When Sr2ZrRuO6 (C2/m) (-2.4% uniaxial strain along [001]) is calculated with WC, the magnetic moment is 0.20 μB per atom.
We ran DFT-PBE on CoVAs2 (Pmn21) and found that its magnetic moment is 0.44 μB per atom.
We ran DFT-r2SCAN on MgCoCrO4 (Pnma) and found that its magnetic moment is 0.43 μB per atom.
We ran DFT-PBE on Sc2CoNiO6 (P4mm) and found that its magnetic moment is 0.12 μB per atom.
When ReCu2Cl6 (R-3) is calculated with rVV10 (remark: not the ground state), the magnetic moment is 0.33 μB per atom.
When Co5Pd3 (C2/m) (uniaxial strain ∥ [010]: -4.5%) is calculated with vdW-DF-cx, the magnetic moment is 1.21 μB per atom.
When Mo3CrN4 (C2/m) is calculated with HSEsol, the magnetic moment is 0.00 μB per atom.
We ran DFT-PBE on CoPtPdZn (Pmm2) and found that its magnetic moment is 0.59 μB per atom.
When FePt (Imm2) (shear strain of +5.4% between the [100] and [010] directions) is calculated with DFT-PBE, the magnetic moment is 1.61 μB per atom. When unstrained FePt (P4/mmm) is measured, the saturation moment per atom is 1.7 μB (magnetization).
We ran SCAN on a two-dimensional structure of NiCl2 and found that its magnetic moment is 0.67 μB per atom.
We ran vdW-DF on MgMnTe2 (Pmn2_1) (remark: not the ground state) and found that its magnetic moment is 1.25 μB per atom.
We ran DFT (LDA) on Mn2Fe3Pt3 (Pmm2) (remark: doubtful) and found that its magnetic moment is 0.64 μB per atom.